GGA-PBEsol run on molybdenum [Im-3m, #229] (remark: doubtful) finished: G_VRH = 126.9 GPa, isotropic Young's modulus in the Voigt–Reuss–Hill (VRH) scheme = 330.9 GPa, elastic stiffness constant C12 = 173.0 GPa, elastic stiffness constant C44 = 107.9 GPa, Poisson's ratio (Voigt–Reuss–Hill average) = 0.304, longitudinal sound velocity v_l (polycrystalline) = 6.585 km s⁻¹ [observed: shear modulus 122.9 GPa, Young's modulus 329 GPa (wire), C12 158 GPa (single crystal, 300 K), C44 110 GPa (single crystal, 293 K, ultrasonic), Poisson's ratio 0.307, longitudinal speed of sound 6300 m/s (typical value)]
SevenNet-l3i5 (machine-learned potential) run on Al8NiCuTa2 [P4/mmm, #123] finished: G_VRH = 47.04 GPa, isotropic Young's modulus in the Voigt–Reuss–Hill (VRH) scheme = 124.7 GPa, elastic stiffness constant C11 = 139.1 GPa, elastic stiffness constant C12 = 106.3 GPa, elastic stiffness constant C13 = 94.56 GPa, elastic stiffness constant C33 = 222.2 GPa